Computed values

tetragonal PbHfO₂S in P4/mmm, no. 123, under 6 GPa pressure
functional: GGA-PBEsol
average volume per atom: 16.3 Å³ per atom

rhombohedral ordered Mg₀.₄Zn₀.₆S₀.₈Se₀.₂ in R3m, no. 160, ε_[112̄0] = +4.5%, uniaxial
functional: PET-OMat-S (machine-learned potential)
average volume per atom: 22.4 Å³ per atom

CrWN2 in P-6m2, -1% biaxial strain in the (0001) plane
functional: GGA-PBEsol
average volume per atom: 9.0 Å³ per atom

BaHfO2S in P4/mmm, at 3 GPa
functional: GGA-PBEsol
average volume per atom: 17.5 Å³ per atom

monoclinic ScGa₃O₆ in Cm, no. 8
functional: r²SCAN
average volume per atom: 10.6 Å³ per atom

rhombohedral Ta₅Al₂C₃ in R3̄m, no. 166, (0001) in-plane biaxial strain of -2%
functional: MACE-MPA-0 (machine-learned potential)
average volume per atom: 13.3 Å³ per atom

Co2Al5 in C2/m
functional: LDA
average volume per atom: 13.2 Å³ per atom
experiment: Co2Al5 (P63/mmc): volume = 13.67 Å³/atom (diffraction)

tetragonal ordered Cd₀.₅Zn₀.₅Te in P4̄m2, no. 115
functional: r²SCAN
average volume per atom: 31.8 Å³ per atom

hexagonal RbH in P6₃/mmc, no. 194
functional: PET-MAD-S 1.6 (machine-learned potential)
average volume per atom: 32.3 Å³ per atom
experiment: RbH (Fm-3m): volume = 27.50 Å³/atom (diffraction)

monoclinic AgMnBO₃ in C2/c, no. 15
functional: PBE+U
average volume per atom: 12.2 Å³ per atom

orthorhombic In₅BN₆ in Pmm2, no. 25
functional: MACE-MPA-0 (machine-learned potential)
average volume per atom: 14.2 Å³ per atom

hexagonal diamond Si in P6₃/mmc, no. 194
functional: WC
average volume per atom: 20.1 Å³ per atom
experiment: Si (Fd-3m): volume = 20.02 Å³/atom (298 K, diffraction)